As measured, BAs (F-43m) has a smallest direct gap of 4.12 eV (298 K, ellipsometry). optB88-vdW predicts that c-boron arsenide has a theoretical Eg (direct) of 3.358 eV.
PET-OMAD-S (machine-learned potential) predicts that Ti2ZrSr3O9 in No. 164 (under biaxial strain of -1.5% in the (11-20) plane) has an energy difference ΔE with respect to the unstrained lattice of 5.866 meV/atom and an average in-plane stress (tensile positive) of -5.150 GPa.
PBE gives Al3CuPt in No. 156 (under biaxial strain of +2% in the (0001) plane) a lowest optical phonon frequency at Γ (imaginary shown as negative) of 93.60 cm-1.
PBE predicts that Co3Fe13 in No. 123 (under biaxial strain of +3% in the (001) plane) has a cell volume per atom of 11.9 Å3/atom.
PBE0@PBE predicts that cubic cesium hexafluoroaluminate ([110] axis strained uniaxially by -0.5%) has a theoretical bandgap energy of 9.58 eV.
When LiCoO2 (P63mc) is measured, a = 2.806, c = 9.52 Å (O2). When LiCoO2 (R-3m) is measured, the density is 5.03 g/cm³. PBEsol gives O2-type lithium cobalt oxide a density ρ of 5.098 g/cm^3, a mean nearest-neighbour (NN) spacing of 1.942 Å, a unit-cell edge length a of 2.801 Å, a c-axis lattice parameter of 9.381 Å and a minimum pair distance r_min around Co sites of 1.906 Å.
Experimentally, CdKCO3F (P-6m2) has a volume of 14.44 Å³/atom (293 K, diffraction). SevenNet-0+D3(BJ) (machine-learned potential) predicts that CdKCO3F in No. 187 has a cell volume per atom of 14.2 Å3/atom.
GFN1-xTB (tight binding) gives Mo3VS8 in Pmm2 (remark: doubtful: it relaxed to a cell whose proportions differ from the given one's by over 8%) a lowest optical phonon frequency at Γ (imaginary shown as negative) of 15.84 cm-1.
PET-OMAD-S (machine-learned potential) gives Ge3Si8C in Cm (-1.5% uniaxial strain along [100]) an energy difference ΔE with respect to the unstrained lattice of 1.172 meV/atom and a stress along the uniaxial loading direction (positive for tension) of -1.296 GPa.
When unstrained BN (hexagonal, AA' stacking, P63/mmc) is measured, the highest zone-centre phonon is 1367 cm⁻¹ (infrared spectroscopy). rev-vdW-DF2 predicts that h-boron nitride ([1-100] axis strained uniaxially by +1%) (remark: without LO-TO splitting) has a maximum zone-center phonon frequency (no LO-TO splitting) of 1332 cm-1.
MACE-MPA-0 (machine-learned potential) predicts that ZnIn2SiO6 in P-6m2 has a lowest optical phonon frequency at Γ (imaginary shown as negative) of 64.37 cm-1.
MACE-MPA-0 (machine-learned potential) gives AlGaIn2O6 in No. 146 ([0001] axis strained uniaxially by +1.5%) a cell volume per atom of 11.2 Å3/atom.
PBEsol predicts that Ge2Sb2Se2Te3 in Cm (-0.75% biaxial strain in the (100) plane) has a unit-cell edge length a of 13.01 Å, a lattice constant b of 5.794 Å, a c-axis lattice parameter of 9.205 Å, a density ρ of 6.216 g/cm^3, a mean nearest-neighbour (NN) spacing of 2.739 Å and a minimum first-shell coordination distance d_min of Se of 2.532 Å.
PBEsol predicts that perovskite WNaO3 (remark: doubtful) has a DOS within ~0.2 eV of EF of 0.196 states/eV per atom.
Measurements on unstrained NaBr (NaCl structure, Fm-3m) find a band gap of 7.5 eV (approximate value). GW (G₀W₀@PBE) gives rock-salt sodium bromide (under biaxial strain of +0.75% in the (111) plane) a theoretical Eg (direct) of 6.426 eV.
Experimentally, unstrained Nb2O5 (C2/c) has a volume of 11.91 Å³/atom (diffraction). r2SCAN predicts that Nb2O5 (niobium pentoxide) in No. 55 ([010] axis strained uniaxially by +1%) has a cell volume per atom of 17.1 Å3/atom.
PBEsol gives SnTiSr2O6 in No. 123 a theoretical bandgap energy of 2.93 eV.
PBE gives Cd2SSe in No. 115 ([100] axis strained uniaxially by -1%) a cell volume per atom of 27.8 Å3/atom.
LDA gives Zn2Hg2S3Se in No. 6 a cell volume per atom of 22.3 Å3/atom.
PBE gives zinc-blende SiGe in No. 216 a cell volume per atom of 21.9 Å3/atom.
TASK gives BaSnO2 in P4mm a hole effective mass (harmonic mean over directions) of 1.042 m_0.
Experimentally, unstrained ZnP2O6 (Cc) has a volume of 13.17 Å³/atom (293 K, diffraction). PET-OMat-S (machine-learned potential) predicts that ZnP2O6 (zinc metaphosphate) in No. 9 ([010] axis strained uniaxially by -1%) has a cell volume per atom of 14.0 Å3/atom.
HSE06@PBE predicts that MoZrLi2O6 in No. 146 (7.5 GPa) has a theoretical Eg (direct) of 4.612 eV.
Experimentally, LiCl (Fm-3m) has a highest zone-centre phonon of 201 cm⁻¹ (film, far-infrared transmission). PBEsol predicts that rock-salt lithium chloride (under biaxial strain of +2% in the (111) plane) (remark: without LO-TO splitting) has a maximum zone-center phonon frequency (no LO-TO splitting) of 190 cm-1.